First-principles data

1. cubic cadmium sulphide (No. 216), P = 4 GPa: DFT-PBE (remark: without LO-TO splitting) highest Γ-point phonon frequency 245 cm-1 [lab value: CdS (F-43m): highest zone-centre phonon = 246 cm⁻¹ (film, 4.1 nm, 100 K, in situ resonant Raman)]
2. O3-sodium cobalt oxide, uniaxial strain ∥ [1-100]: +2%: DFT-PBEsol (remark: without LO-TO splitting) highest Γ-point phonon frequency 570 cm-1 [lab value: unstrained NaCoO2 (R-3m): highest zone-centre phonon = 586 cm⁻¹ (powder, Raman scattering)]
3. orthorhombic tungsten(VI) oxide (WO3) (No. 63), +3% shear deformation between [001] and [100]: DFT-r2SCAN (remark: without LO-TO splitting) highest Γ-point phonon frequency 1009 cm-1
4. wurtzite InN (P63mc), -2% biaxial strain in the (10-10) plane: DFT-PBE (remark: without LO-TO splitting) highest Γ-point phonon frequency 554 cm-1 [lab value: InN (F-43m): highest zone-centre phonon = 457 cm⁻¹ (film, Raman scattering)]
5. hexagonal HfCrN2 (No. 187): PET-OMat-S (machine-learned potential) (remark: without LO-TO splitting) highest Γ-point phonon frequency 613 cm-1
6. In2Ga3As3Bi2 (R3m): PET-OMat-S (machine-learned potential) (remark: without LO-TO splitting) highest Γ-point phonon frequency 236 cm-1
7. W2NbCN2 (P3m1): PET-OMAD-S (machine-learned potential) (remark: without LO-TO splitting) highest Γ-point phonon frequency 693 cm-1
8. Zr5Bi3As (P63/mcm): MACE-MPA-0 (machine-learned potential) (remark: without LO-TO splitting) highest Γ-point phonon frequency 222 cm-1
9. NaLi2Sb (Fm-3m): MACE-MPA-0 (machine-learned potential) (remark: without LO-TO splitting) highest Γ-point phonon frequency 276 cm-1
10. orthorhombic KScHf2O6 (No. 38): SevenNet-0+D3(BJ) (machine-learned potential) (remark: without LO-TO splitting) highest Γ-point phonon frequency 802 cm-1
11. cubic AlCNi3 (No. 221): DFT-r2SCAN (remark: without LO-TO splitting) highest Γ-point phonon frequency 659 cm-1
12. rock-salt ZrN (Fm-3m), -2.4% uniaxial strain along [110]: SevenNet-l3i5 (machine-learned potential) (remark: without LO-TO splitting) highest Γ-point phonon frequency 475 cm-1
13. cubic ordered Na0.75Li0.25Cl (No. 215): PET-OMAD-S (machine-learned potential) (remark: without LO-TO splitting) highest Γ-point phonon frequency 311 cm-1
14. orthorhombic Sr2PdO3 (No. 71), +0.75% isotropic strain within the (100) plane: MACE-MPA-0 (machine-learned potential) (remark: without LO-TO splitting) highest Γ-point phonon frequency 498 cm-1
15. cubic BaHg3 (No. 221): DFT-PBEsol (remark: without LO-TO splitting) highest Γ-point phonon frequency 91 cm-1
16. tetragonal Cu2SnO4 (No. 121): SevenNet-l3i5 (machine-learned potential) (remark: doubtful: it relaxed to a cell whose proportions differ from the given one's by over 8%; without LO-TO splitting) highest Γ-point phonon frequency 551 cm-1
17. trigonal Sn2CGe (No. 156): DFT-PBE (remark: without LO-TO splitting) highest Γ-point phonon frequency 505 cm-1
18. zinc-blende indium(III) phosphide (No. 216), uniaxial strain ∥ [110]: -1%: Vashishta (force field) (remark: without LO-TO splitting) highest Γ-point phonon frequency 324 cm-1 [lab value: InP (F-43m): highest zone-centre phonon = 304 cm⁻¹ (at room temperature, by Raman scattering, on a single crystal)]
19. cubic Li2MgPb (No. 225), in the unit cell of Li2CdPb: DFT-PBEsol (remark: without LO-TO splitting) highest Γ-point phonon frequency 320 cm-1
20. WC-type NbN (P-6m2), +3% uniaxial strain along [1-100]: DFT-PBEsol (remark: without LO-TO splitting) highest Γ-point phonon frequency 534 cm-1
21. rhombohedral LaBi2FeO6 (No. 146): PET-OMat-S (machine-learned potential) (remark: without LO-TO splitting) highest Γ-point phonon frequency 554 cm-1
22. rhombohedral ordered AlP0.4As0.6 (No. 160): rev-vdW-DF2 (remark: without LO-TO splitting) highest Γ-point phonon frequency 441 cm-1
23. cubic MgCu2 (No. 227): DFT-PBEsol (remark: without LO-TO splitting) highest Γ-point phonon frequency 314 cm-1
24. orthorhombic FePt2Ni9 (No. 65): EAM (force field) (remark: without LO-TO splitting) highest Γ-point phonon frequency 305 cm-1